First-principles data

We ran r2SCAN on Pb5Mg (P4/mmm) (nonmagnetic calculation) and found that its formation energy per atom is 0.0 eV per atom.
When PdBe2S3 (P-4m2) is calculated with r2SCAN, the computed band-gap energy is 0.9 eV.
We ran r2SCAN+rVV10 on Ni2FeCl7 (C2/m) and found that its density ρ is 3.35 g/cm3, its energy above the convex hull of competing phases is 12 meV atom⁻¹ and its E_coh is 3.52 eV per atom.
When VKRb2Cl5 (P4/mmm) is calculated with PBEsol, the maximum local moment m_max is 2.28 μ_B, the J_s is 0.00 T and the E(lowest non-FM order) − E(FM) is -107 meV per magnetic atom.
We ran r2SCAN+rVV10 with independent particles and HSE06's gap, at long wavelengths on Li3CaVN3 (C2/m) (gap: HSE06, wavelength: 589, thickness: 500) and found that its zero-frequency IPA refractive index n(0) is 2.59 and its static birefringence Δn (IPA) is 0.347.
When BiTlCs2 (Fm-3m) is calculated with HSE06, the computed minimum vertical gap between the valence and conduction bands is 0.91 eV.
We ran r2SCAN on SnMn2S4 (Cmmm) and found that its maximum local moment m_max is 4.33 μ_B, its J_s is 0.00 T and its E(lowest non-FM order) − E(FM) is -94 meV per magnetic atom.
When AgFe2O4 (P2/m) is calculated with r2SCAN+U, the net magnetic moment μ is 0.0 μB/atom.
When In3MnNi2Cl9 (Cmmm) is calculated with r2SCAN+U+rVV10, the maximum local moment m_max is 4.36 μ_B, the J_s is 0.00 T and the E(lowest non-FM order) − E(FM) is -115.5 meV per magnetic atom.
When potassium diiodoaurate (I-42m) is calculated with r2SCAN+rVV10, the formation energy per atom is -0.8 eV per atom.
We ran r2SCAN on Ni2La2Ca (R-3m) and found that its density ρ is 4.83 g/cm3, its E_coh is 4.04 eV per atom and its DOS at the Fermi level is 0.989 per eV per atom.
We ran PBE on Al2Sr3P4 (C2/c) and found that its net magnetic moment μ is 0.0 μB/atom.
When AgBAs2S5 (P2) is calculated with r2SCAN, the mean atomic volume is 25 Å^3/atom.
When BeB2C2 (Pbcm) is calculated with r2SCAN, the mean atomic volume is 8 Å^3/atom.
We ran a learned potential, Reuss's bound at 300 K, on a structure that the potential relaxed and DFT didn't on Os6Re (Pnma) and found that its MLFF Reuss bound on the bulk modulus at T = 300 K is 404 GPa.
When CeNi4B (P6/mmm) is calculated with r2SCAN, the elastic shear modulus is 77.1 GPa and the tensile modulus is 202 GPa.
We ran PBE on CdPdEu (Pnma) and found that its mean atomic volume is 24 Å^3/atom. Experimentally, it has a volume of 23.61 Å³/atom (diffraction).
When B3PO3 (R3) is calculated with HSE06, the computed minimum vertical gap between the valence and conduction bands is 4.05 eV.
When AuK2Sb (Cmcm) is calculated with HSE06 with spin-orbit coupling, the E_g,dir − E_g (HSE06+SOC) is 0.12 eV and the SOC-induced band gap narrowing (HSE06) is 0.08 eV.
We ran HSEsol on 2H-cadmium iodide (P-3m1) and found that its computed minimum vertical gap between the valence and conduction bands is 3.61 eV, its computed E_gap with SO coupling is 2.95 eV and its density ρ is 5.57 g/cm3. In experiments on it, the band gap is 3.48 eV (an indirect gap, at 77 K, by optical absorption, on a single crystal) and the density is 5.67 g/cm³ (α (C6)). In experiments on CdI2 (P63mc), the smallest direct gap is 3.8 eV (at an unstated temperature, by optical reflectivity, on a single crystal).
When VEuO3 (Pm-3m) is calculated with PBE, the elastic shear modulus is 97 GPa and the tensile modulus is 247 GPa.
We ran r2SCAN on Sn3Rh5 (P63/mcm) and found that its formation energy per atom is -0.3 eV per atom.
We ran r2SCAN+D3 on Au2RbCsCl6 (I-4m2) and found that its formation energy per atom is -1.3 eV per atom.
When Y2Te2Se (R-3m) is calculated with r2SCAN+rVV10, the mean atomic volume is 32 Å^3/atom.
When Mn2NaCsAs2 (P4/nmm) is calculated with r2SCAN+rVV10, the density ρ is 4.75 g/cm3, the energy above the convex hull of competing phases is 8 meV atom⁻¹ and the E_coh is 3.16 eV per atom.
We ran HSE06 on Li2AuCl3 (C222) and found that its formation energy per atom is -1.4 eV per atom.
We ran r2SCAN+rVV10 on Au2SiTe (P-4m2) and found that its mean atomic volume is 26 Å^3/atom.
We ran r2SCAN on Mn3Li5P4 (P-42m) and found that its computed band-gap energy is 0.0 eV.
When HgIn2S4 (Fd-3m) is calculated with r2SCAN, the r2SCAN electronic dielectric constant is 7.63.
We ran PBE on NP-SnPtLa and found that its net magnetic moment μ is 0.0 μB/atom.
When AgCuF6 (R-3) is calculated with r2SCAN+rVV10, the net magnetic moment μ is 0.0 μB/atom.
We ran PBE on rocksalt praseodymium nitride (Fm-3m) (remark: 4f moments left out) and found that its net magnetic moment μ is 0.0 μB/atom.